Calculated properties

With SevenNet-0 (machine-learned potential), we obtain for Fe3Zn (space group Fm-3m, #225) (at a pressure of 5 GPa) a volume of 12 Å³/atom.

With MACE-MPA-0 (machine-learned potential), we obtain for LaLuAl2O6 (space group P-3m1, #164) (biaxial ε_∥ = +2.25%, (11-20) plane) a volume of 13 Å³/atom.

With DFT (PBE), we obtain for Ga2NP (space group P3m1, #156) (biaxial ε_∥ = +2%, (0001) plane) a volume of 17 Å³/atom.

In experiments on ZrTiSe4 (P2/m) at ambient pressure, the volume is 23.13 Å³/atom (diffraction). Calculations on ZrTiSe4 (space group P-4m2, #115) (at a pressure of 0.5 GPa) with DFT (PBE) yield a volume of 23 Å³/atom.